First-principles data

| Compound | Symmetry | System | experimental value | Theory | Remark | Result |
|---|---|---|---|---|---|---|
| Cu2Au3Zr3 | P-62m, No. 189 | - | - | r²SCAN | - | bulk modulus 142 GPa |
| VN2F4 | P-1 | - | - | r²SCAN+D3(BJ) | - | shear modulus (Hill average) 7.27 GPa; Young's modulus (Hill average) 18.73 GPa; largest spin moment on one atom 0.830 μB; Poisson's ratio (Hill average) 0.288 |
| half-Heusler CoNbSb | F-43m | - | - | HISS | - | theoretical band gap 0.0 eV |
| ZrMo2N3 | P-6m2 | - | - | r²SCAN+SOC | - | density of states within about 0.4 eV of the Fermi level 0.461 states/eV per atom |
| SrKCO3F | P-6m2, No. 187 | -3% biaxial strain parallel to (0001) | unstrained SrKCO3F (P-6m2): volume = 16.07 Å³/atom (293 K, diffraction) | LDA | - | volume 14 Å³ per atom |
| Mo6B3C | Amm2 | - | - | HSE | - | lowest optical phonon at the zone centre (negative if imaginary) 132.6 cm⁻¹ |
| SiSSe | Ima2, No. 46 | external pressure of 4 GPa | - | r²SCAN+D3(BJ) | - | volume 22 Å³ per atom |
| CuCrSe4 | P2/m, No. 10 | - | - | PBEsol+SOC | - | net moment 0.0 μB per atom |
| NiMoAlTi | Cmm2, No. 35 | - | - | MACE-MPA-0 (machine-learned potential) | - | volume 14 Å³ per atom |
| AgV | P4/nmm, No. 129 | external pressure of 16 GPa | - | r²SCAN-L | - | volume 14 Å³ per atom |
| rock-salt gallium nitride | Fm-3m, No. 225 | +1.5% biaxial strain parallel to (110) | unstrained GaN (P63mc): volume = 11.52 Å³/atom (diffraction) | HISS | - | volume 9 Å³ per atom |
| rock-salt CdS | Fm-3m | +1.5% uniaxial strain along [001] | CdS (F-43m): highest zone-centre phonon = 246 cm⁻¹ (film, 4.1 nm, 100 K, in situ resonant Raman) | vdW-DF-C09 | without LO-TO splitting | top optical phonon 167 cm⁻¹ |
| InPt5P | P4/mmm, No. 123 | - | - | OFR2 | - | energy of formation -0.5 eV per atom |
| Pt2AuAl | P4/mmm | - | - | optB88-vdW | - | energy of formation -0.6 eV per atom |
| K2NaCaF6 | Fm-3m | at 6 GPa | - | r²SCAN+D3(BJ) | - | volume 15 Å³ per atom |
| Pt2Ge | P63/mmc, No. 194 | in the unit cell of Ni2Ge | - | LDA | - | theoretical band gap 0.0 eV |
| chalcopyrite copper indium sulfide | I-42d, No. 122 | (001) plane strained biaxially by +3%, remaining dimensions unchanged | unstrained CuInS2 (I-42d): highest zone-centre phonon = 328 cm⁻¹ (infrared spectroscopy) | SOGGA | without LO-TO splitting | top optical phonon 292 cm⁻¹ |
| C49 HfSi2 | Cmcm | +1.5% biaxial strain in the (010) plane, other dimensions held | unstrained HfSi2 (Cmcm): band gap = 0 eV (metallic, no gap) | HSE | - | theoretical band gap 0.0 eV |
| Ge4S3Se3Te2 | P3m1, No. 156 | - | - | HSE | doubtful: it includes the strain energy of another functional's geometry | energy of formation 0.0 eV per atom |
| Al4Ga3ScN8 | P3m1, No. 156 | - | - | r²SCAN | - | energy of formation -1.3 eV per atom |
| TiSiC2 | P3m1 | at 12 GPa | - | r²SCAN | without LO-TO splitting | top optical phonon 791 cm⁻¹ |
| sodium phosphide (Na3P) | P6/mmm, No. 191 | - | Na3P (P63/mmc): volume = 23.32 Å³/atom (165 K, diffraction) | GGA-PBEsol | - | volume 30 Å³ per atom |
| SiCO4 | P1, No. 1 | - | - | GGA-PBEsol | - | mean electronic relative permittivity 2.471; long-wavelength refractive index (mean over directions) 1.572 |
| Ga4N3As | P3m1, No. 156 | +1.5% [1-100] uniaxial strain | - | PET-MAD-S 1.6 (machine-learned potential) | without LO-TO splitting | top optical phonon 659 cm⁻¹ |